DFT results

[LDA] manganese carbodiimide (space group P6_3/mmc), same cell size and shape as CoCN2: calculated energy gap = 0.00 eV [experiment: unstrained MnCN2 (R-3m): band gap = 3.4 eV (powder, 295 K, N K-edge X-ray emission and absorption)]
[TPSS] Rb2CsYF6 (space group Fm-3m): calculated energy gap = 5.99 eV
[LDA] Mg3NbIr4 (space group P4/mmm): calculated energy gap = 0.00 eV
[SCAN] As2S2Se (space group R-3m): calculated energy gap = 0.87 eV [experiment: As2S2Se (amorphous): optical gap = 1.79 eV (298 K, photon energy where absorption coefficient is about 8 cm-1, optical transmission)]